AgMo6Te6 (C2/m): calculated and measured properties

Volume. Calculations give 25.08 Å³/atom with r2SCAN+rVV10, 27.55 Å³/atom with PBE and 25.31 Å³/atom with r2SCAN+D4. Experiment gives 24.63 Å³/atom (diffraction).